Computed values

When Fe_Sn in O4SnSr2 in No. 64 (1-in-4 replacement) is calculated with RS-DDH, the computed largest eigenvalue gap in the neighborhood of the Fermi level is 2.544 eV, the computed occupied-unoccupied gap is 2.544 eV, the total spin magnetic moment of the cell is 4 Bohr magnetons and the maximum atom-resolved spin moment is 3.505 Bohr magnetons. In experiments on undoped O4SnSr2 (Cmce), the optical gap is 4.6 eV (roughly, at an unstated temperature, by optical absorption). We ran BLYP on I6PdRb2 in No. 87 (remark: doubtful: it includes the strain energy of another functional's geometry) and found that its formation energy is -0.79 eV/atom. We ran r²SCAN on Hg_Li in Li2Na2O4Ru in No. 12 (1-in-6 replacement) (remark: not the ground state; doubtful: a label or description may not fit the structure that was computed) and found that its mean dopant-site bond length (CN = 4) is 2.615 Å. We ran PBEsol on CrFe5Al4 in P4/mmm and found that its density of electronic states g(E) within roughly 0.4 eV on either side of the Fermi level is 1.073 states/eV per atom, its spin polarisation in the vicinity of the Fermi level is -40.72 % and its maximum atom-resolved spin moment is 0.773 Bohr magnetons.